RbSnCl2I in P-1, (110) surface, 4.6 Å film / DFT-PBEsol / conduction band minimum below the vacuum level 2.5 eV
TaPd in P4/mmm, No. 123 / r²SCAN+SOC / heat of formation -0.3 eV per atom
Fe3Ni4Al in C2/m, No. 12, germanium atom occupying an aluminum lattice site (GeAl), substitution level 1/4 / DFT-r2SCAN / length of lattice vector a 5.130 Å / lattice parameter b 5.130 Å / unit-cell edge length c 7.391 Å / ⟨d⟩ from the doped site to its 12 NNs 2.519 Å / atomic volume change ΔΩ/Ω0 0.119 %
MoCo2(10-10) in P63/mmc, No. 194, 8.0-Å-thick slab / MS1 (remark: doubtful) / work function 4.5 eV
SnSi4 in C2/c, P substituting for Si (site 2 of 4), 1 in 24 / r²SCAN+rVV10 / computed highest occupied to lowest unoccupied eigenvalue gap 0.000 eV
tetradymite-type Sb2SeTe2 / HSE06+D3(BJ) / computed max. energy gap near EF 0.290 eV / computed highest occupied to lowest unoccupied eigenvalue gap 0.290 eV [expt.: band gap 0.34 eV (296 K, optical transmission)]
Zr2Ru3NiSi2Ge in Amm2, No. 38 / DFT-PBEsol / heat of formation -0.6 eV per atom
BaWN3 in C2/m, No. 12 / DFT-HSE06 / volume per atom 17 Å^3/atom
Ta5Cu4Ge4 in I4/m, No. 87 / PET-OMat-S (machine-learned potential) / Hill shear modulus 79.99 GPa / Hill-averaged Young's modulus 208.4 GPa / Poisson's ratio from the Hill-averaged bulk and shear moduli 0.303 / polycrystalline P-wave velocity 4.802 km s⁻¹ / transverse elastic wave velocity in the polycrystal 2.553 km s⁻¹ / Debye temperature ΘD from the average sound velocity 343.7 K
Ti4NiAl7 in Immm, neutral Al vacancy (next to 6 Al, 2 Ni and 4 Ti), 36-atom cell / DFT-r2SCAN / density of states within about 0.4 eV of the Fermi energy 0.598 states/eV per atom
NaLa2C3O9F in P-6m2, No. 187, germanium atom occupying a carbon lattice site (GeC) (site 1 of 2), substitution level 1/9 / DFT-r2SCAN / computed max. energy gap near EF 4.199 eV / computed highest occupied to lowest unoccupied eigenvalue gap 4.199 eV
CaCo2Si2 in I4/mmm, (100) surface, 9.6 Å film / DFT-HSE06 / computed energy band gap 0.0 eV
MoIr2Al in P4/mmm, No. 123 / DFT-r2SCAN / length of lattice vector a 2.836 Å / unit-cell edge length c 7.006 Å
In6NSb3As2 in Cm, No. 8 / DFT-HSE06 (remark: doubtful: it includes the strain energy of another functional's geometry) / heat of formation -0.1 eV per atom
Pt3Cu2Al3 in P4mm, No. 99, neutral copper vacancy defect (VCu) (next to 4 Al and 8 Pt), 32-atom supercell / r²SCAN+rVV10 / density of states within about 0.4 eV of the Fermi energy 0.351 states/eV per atom
AuSn3Sb2 in I4/mmm, No. 139, germanium atom occupying a tin lattice site (GeSn) (next to 4 Au and 2 Sb), substitution level 1/15 / MACE-MPA-0 (machine-learned potential) / energy of substitution 0.6 eV
MoIr6Ga in P4/mmm, No. 123 / PET-MAD-S 1.6 (machine-learned potential) / Hill shear modulus 145.0 GPa / Hill-averaged Young's modulus 367.7 GPa / elastic stiffness c11 494.3 GPa / elastic stiffness c12 99.22 GPa / elastic stiffness c13 187.6 GPa / elastic stiffness c33 440.4 GPa
NbRu2Al in Fm-3m, Bi substituting for Nb, 12.5% Bi / DFT-r2SCAN / density of states within about 0.4 eV of the Fermi energy 0.066 states/eV per atom
BaBS3 in P1, No. 1, neutral boron vacancy defect (VB) (site 2 of 2), 30-atom supercell / DD-RSH-CAM / computed max. energy gap near EF 2.283 eV / computed highest occupied to lowest unoccupied eigenvalue gap 2.283 eV / net spin magnetic moment per cell 1 μB / highest spin magnetic moment among all atomic sites 0.751 μB
Sr6Ag6Zn15Ga in P1, No. 1 / r²SCAN+SOC / density of states within about 0.4 eV of the Fermi energy 0.429 states/eV per atom
Ta3NbW8 in Cm, No. 8 / DFT-r2SCAN / heat of formation -0.1 eV per atom
zinc-blende InAs in F-43m, Si substituting for As, 1 in 16 / DFT-HSE06 / highest spin magnetic moment among all atomic sites 0.131 μB
high-pressure clinoenstatite (MgSiO3), bismuth atom occupying a silicon lattice site (BiSi), substitution level 1/8 / DFT-PBEsol / net spin magnetic moment per cell 1 μB / highest spin magnetic moment among all atomic sites 0.255 μB
TiAgZn6 in P4/mmm, No. 123, aluminum atom occupying a zinc lattice site (AlZn) (next to 2 Ag, 2 Ti and 8 Zn), substitution level 1/24 / DFT-r2SCAN / density of states within about 0.4 eV of the Fermi energy 0.347 states/eV per atom
Zn8S3Se2Te3 in Pm, Sb substituting for Se (site 2 of 2), 1 in 4 / DFT-r2SCAN (remark: doubtful) / net spin magnetic moment per cell 0.333 μB / highest spin magnetic moment among all atomic sites 0.089 μB
Ca2Rh2SiGeN2 in P21/m, No. 11 / DFT-r2SCAN / density of states within about 0.4 eV of the Fermi energy 0.192 states/eV per atom
ScIrAl2 in Cmcm / r²SCAN-L (remark: doubtful: it includes the strain energy of another functional's geometry) / heat of formation -0.9 eV per atom
Ga5AlAs2Sb4 in Pm, No. 6, neutral gallium vacancy defect (VGa) (site 1 of 5), 24-atom supercell / r²SCAN+D3(BJ) / computed highest occupied to lowest unoccupied eigenvalue gap 0.000 eV
SrPb2O2Cl2 in C2/m, No. 12, 2D sheet, 2-layer / HISS / conduction band minimum below the vacuum level 3.0 eV
V3PtN(100) in C2/m, No. 12, 8.8-Å-thick slab / DFT-r2SCAN / surface energy γ 2.7 J m-2
MnFe3Co in Imm2, No. 44 / DFT-PBEsol (remark: doubtful) / heat of formation 0.0 eV per atom
BaCaMg4Bi4 in Cmmm, No. 65 / PBEsol+D3 / density of states within about 0.4 eV of the Fermi energy 0.113 states/eV per atom